According to DFT-PBEsol, tetragonal Ti$_2$HfPb$_3$O$_9$ [P4/mmm] has a hole mass (harmonic mean over directions) of 0.417 m_e.
At the PET-OMat-S (machine-learned potential) level, InGa3O6 [Cm] (-3% biaxial strain in the (010) plane) shows an energy relative to the unstrained cell of 19.21 meV/atom and a mean in-plane stress, positive in tension of -8.699 GPa.
Measurements on Al (Fm-3m) find a volume of 16.60 Å³/atom (diffraction). At the r2SCAN+rVV10 level, hcp Al [P63/mmc] shows a volume of 16 Å³/atom.
According to DFT-PBE, hexagonal Ir$_2$Nb [P6$_4$22] (at 4.5 GPa) has a lattice constant a of 4.865 Å, a lattice constant c of 6.856 Å, a density of 16.92 g/cm³, a mean distance to the nearest neighbour of 2.678 Å and a mean distance from the Ir site to its 10 nearest neighbours of 2.759 Å.
According to DFT-r2SCAN, monoclinic SnSi$_5$C$_2$ [Cm] has a volume of 16 Å³/atom.
At the DFT-r2SCAN level, tetragonal ZnCdMg$_2$Se$_4$ [P4/mmm] (-2.25% biaxial strain in the (110) plane) (remark: doubtful) shows a density of states within about 0.2 eV of the Fermi level of 0.061 states/eV per atom.
According to DFT-PBE, cubic K2PtBr6 [Fm-3m] (+3.6% shear strain between [110] and [001]) (remark: doubtful: the differences between the cells may be largely numerical noise or rounding) has an electron effective mass of 0.51 m_e.
According to DFT-r2SCAN, B2 AlPd (at 5 GPa) has a volume of 14 Å³/atom.
At the LAK level, B2 ZnAg (-0.75% biaxial strain in the (001) plane) shows a density of states within about 0.2 eV of the Fermi level of 0.247 states/eV per atom, a mean Fermi velocity of 14.91 10⁵ m/s, an energy relative to the unstrained cell of 1.149 meV/atom and a mean in-plane stress, positive in tension of -1.292 GPa.
At the PBE+U level, trigonal Ga$_2$Mn$_2$Na$_2$O$_7$ [P$\bar{3}$m1] shows a magnetic moment of 0.6 μB/atom.
According to PET-OMat-S (machine-learned potential), monoclinic SnIn$_4$Ni$_5$ [Cm] has a volume of 17 Å³/atom.
According to DFT-r2SCAN, TiTaW2N4 [P2/m] (at 2.5 GPa) has a lattice constant a of 5.288 Å, a lattice constant b of 3.026 Å, a lattice constant c of 5.325 Å, a density of 13.44 g/cm³ and a mean distance to the nearest neighbour of 2.138 Å.